First-principles data

NaAuF4 [I4/mcm, No. 140] was studied in r2SCAN, where its volume per atom equals 14 Å³ per atom. As measured, NaAuF4 (I4/mcm) has a volume of 13.90 Å³/atom (diffraction).
Within PET-MAD-S 1.6+D3(BJ) (machine-learned potential), LiCuInAlTe4 [I-4, No. 82] is found to have a bulk modulus of 40 GPa.
Within PBEsol+DMFT, Ni2P [Fm-3m, No. 225] is found to have a maximum long-time d-shell magnetic moment in the paramagnetic phase of 0.074 μB, a largest instantaneous d-shell magnetic moment of 1.006 μB and a m*/m_band of 1.303.
Within N12, CrNiSe2 [P-31m, No. 162] (remark: not the ground state; without LO-TO splitting) is found to have a top zone-centre optical mode of 234 cm-1.
B3N2As [I-4m2, No. 119] (+1.5% [110] uniaxial strain) was studied in r2SCAN, where its unit-cell parameter a equals 2.863 Å, its c-axis length equals 12.11 Å, its crystal density equals 4.527 g/cm3, its avg. NN distance rNN equals 1.713 Å, its minimum first-shell coordination distance d_min of N equals 1.663 Å and its longest center-to-vertex distance in the N coordination polyhedron equals 1.667 Å.
Sn4GeSi3 [R3m, No. 160] (strained +6.75% in shear between [1-100] and [0001]) was studied in HSE06, where its calculated E_gap equals 0.0 eV.
Within SevenNet-0 (machine-learned potential), Ba4O3F [Pm-3m, No. 221] is found to have a bulk modulus of 57 GPa.
Within GW (G₀W₀@HSE06), B2CSe [I-42d] (on the lattice of B2CS) is found to have a calculated E_gap of 1.8 eV.
Within r2SCAN+D3(BJ), N2Te3O [Cc, No. 9] (remark: doubtful: two programs disagree under rVV10) is found to have a lattice constant b of 9.196 Å.
Pd2Cd5Cu [Cmmm, No. 65] (constrained to the Pd2Cd5Au lattice) was studied in r2SCAN, where its avg. NN distance rNN equals 2.894 Å and its mean bond length between the Cu site and its 12 nearest neighbours equals 2.932 Å.
InGa6AlN8 [P-42m] was studied in PBEsol (remark: without LO-TO splitting), where its top zone-centre optical mode equals 723 cm-1.
CsAgPo [P4/nmm] (+3% biaxial strain in the (001) plane, other dimensions held) was studied in HSE06 (remark: without LO-TO splitting), where its top zone-centre optical mode equals 80 cm-1.
Cs2Na2HfTe4 [C222] was studied in HISS, where its volume per atom equals 45 Å³ per atom.
Within r2SCAN, BaSrGa4O8 [F-43m, No. 216] is found to have an E_form of -2.1 eV per atom.
KGaSnS4 [I-4] (+0.75% biaxial strain in the (001) plane) was studied in r2SCAN, where its volume per atom equals 29 Å³ per atom.
LaTi2InC [P4/mmm, No. 123] was studied in HSE06 (remark: doubtful: the cells may be in different spin or electronic states, so their differences needn't come from the stated change), where its DOS within ~0.2 eV of EF equals 0.415 states/eV per atom.
RhPSe [P213, No. 198] was studied in PBEsol (remark: without LO-TO splitting), where its top zone-centre optical mode equals 391 cm-1.
YFClI [R3m, No. 160] was studied in r2SCAN+D3(BJ), where its electron effective mass equals 0.94 m0.
Cd3ZnS2Te2 [P3m1, No. 156] (pressure: 6 GPa) was studied in Stillinger-Weber (force field), where its frequency of the lowest Γ-point optical mode (negative values denote imaginary frequencies) equals 45.12 cm-1.
TaZr3C4 [Pm-3m, No. 221] (constrained to the TaTi3C4 lattice) was studied in HSE03, where its DOS within ~0.2 eV of EF equals 0.175 states/eV per atom.
Within r2SCAN, BiSAt [P21/m, No. 11] is found to have a total (electronic + ionic) dielectric constant of 28.
Sc2RuCo [P4/mmm, No. 123] was studied in PBEsol, where its resistivity ρ at 300 K equals 6 μΩ·cm.
TiZrAg [I4mm] was studied in HSE06, where its calculated E_gap equals 0.0 eV.
MgHgS2 [Cm, No. 8] was studied in TASK (remark: doubtful), where its orientationally averaged effective hole mass (harmonic average) equals 1.205 m0.